Calculated properties

Formula, Symmetry, Case, expt., Theory, Volume [Å³/atom]
willemite-II silicon nitride, #220, -, "Si3N4 (P63/m): volume = 10.39 Å³/atom (200 K, diffraction)", PBE, 10
HfWN2, #174, -, -, PBEsol, 11
ordered BiSbSe1.5Te1.5, #160, +2% uniaxial strain along [1-100], -, PBE+D3(BJ), 30
ordered Ga0.75Al0.25As, #38, -, -, GFN1-xTB (tight binding), 23